HSE06 gives UO2(SO4) (space group P-1) a calculated least direct gap of 4.27 eV. HSE06 gives Sc7MoBr12 (space group R-3) a calculated least direct gap of 0.42 eV. rev-vdW-DF2 gives ZrNiGe half-Heusler a calculated least direct gap of 1.01 eV and a calculated band gap with spin-orbit coupling of 0.68 eV. HSE06 gives ordered In0.75Al0.25As (space group R3m) a calculated least direct gap of 0.78 eV, a calculated band gap with spin-orbit coupling of 0.66 eV, a density of 5.16 g/cm³ and an energy above competing phases of 21 meV/atom. PBE0 predicts that RbNa5Ba3O6 (space group P21/m) has a calculated least direct gap of 2.98 eV, a density of 4.07 g/cm³ and an energy above competing phases of 21 meV/atom. HSE06 gives TeSe5 (space group C2) a calculated least direct gap of 1.51 eV and a calculated band gap with spin-orbit coupling of 1.33 eV. HSE06 gives Na2SiAs2 (space group Ibam) a calculated least direct gap of 1.63 eV. HSE06 gives CdSiP2 (space group Pna21) a calculated least direct gap of 2.42 eV and a calculated band gap with spin-orbit coupling of 2.31 eV. Experiment gives CdSiP2 (chalcopyrite, I-42d) a smallest direct gap of 2.75 eV (300 K, electroreflectance) and a band gap of 2.2 eV (0 K). HSE06 predicts that In3SbSe3 (space group Pm) has a calculated least direct gap of 1.54 eV and a calculated band gap with spin-orbit coupling of 1.33 eV. HSE06 gives SrCa2N2 (space group P-3m1) a calculated least direct gap of 2.93 eV. HSE06 gives Sr4Ru2O9 (space group P321) a calculated least direct gap of 2.76 eV and a calculated band gap with spin-orbit coupling of 2.67 eV. HSE06 predicts that Sc3AlO6 (space group R3) has a calculated least direct gap of 6.39 eV, a density of 3.98 g/cm³ and an energy above competing phases of 72 meV/atom. HSE06 predicts that CdSi12O24 (space group Pm) has a calculated least direct gap of 4.31 eV and a calculated band gap with spin-orbit coupling of 3.86 eV. HSE06 gives Li2GdSiN3 (space group C2/m) a calculated least direct gap of 3.55 eV and a calculated band gap with spin-orbit coupling of 3.30 eV. HSE06 predicts that Pb3SnTe4 (space group P4/mmm) has a calculated least direct gap of 0.65 eV. HSE06 gives LiBaAgSnS4 (space group I-4) a calculated least direct gap of 2.73 eV. HSE06 gives CaY6Nb6O18 (space group R-3) a calculated least direct gap of 2.27 eV and a calculated band gap with spin-orbit coupling of 2.21 eV. r2SCAN+rVV10 predicts that LiTaO2 (space group P63/mmc) has a calculated least direct gap of 2.26 eV. HSE06 predicts that Cu2SiS3 (space group Cmc21) has a calculated least direct gap of 2.63 eV. Experiment gives Cu2SiS3 (Cc) a band gap of 2.56 eV (powder). r2SCAN predicts that Mo2O3 (space group Pbcn) has a calculated least direct gap of 0.20 eV. HSE06 predicts that Mg3MoO6 (space group R3) has a calculated least direct gap of 4.16 eV, a calculated band gap with spin-orbit coupling of 3.97 eV, a density of 4.21 g/cm³ and an energy above competing phases of 64 meV/atom. r2SCANh gives Si3C3H4 (space group Imm2) a calculated least direct gap of 3.49 eV, a density of 1.90 g/cm³ and an energy above competing phases of 52 meV/atom. HSE06 predicts that inverse spinel MgIn2O4 (space group Imma) has a calculated least direct gap of 2.97 eV and a calculated band gap with spin-orbit coupling of 2.97 eV. HSE06 predicts that Li7BiSe2 (space group P63/mmc) has a calculated least direct gap of 1.56 eV and a calculated band gap with spin-orbit coupling of 0.93 eV. HSE06 gives GaVO4 (space group I-4) a calculated least direct gap of 5.25 eV and a calculated band gap with spin-orbit coupling of 4.98 eV. HSE06 predicts that Cd9Te7Se2 (space group P-4m2) has a calculated least direct gap of 1.25 eV. HSE06 predicts that Si15O8N14 (space group Cmc21) has a calculated least direct gap of 1.53 eV. HSE06 gives MgZn4S5 (space group Imm2) a calculated least direct gap of 3.31 eV. HSE06 predicts that SrNiO2 (space group Pnma) has a calculated least direct gap of 3.98 eV and a calculated band gap with spin-orbit coupling of 3.84 eV. HSE06 predicts that Sr5Ge2Po2 (space group Cmce) has a calculated least direct gap of 1.42 eV and a calculated band gap with spin-orbit coupling of 1.31 eV. HSE06 gives CsReSiN4 (space group P-3m1) a calculated least direct gap of 2.43 eV. HSE06 predicts that Li2CaMo6Se8 (space group P-1) has a calculated least direct gap of 1.94 eV and a calculated band gap with spin-orbit coupling of 1.79 eV.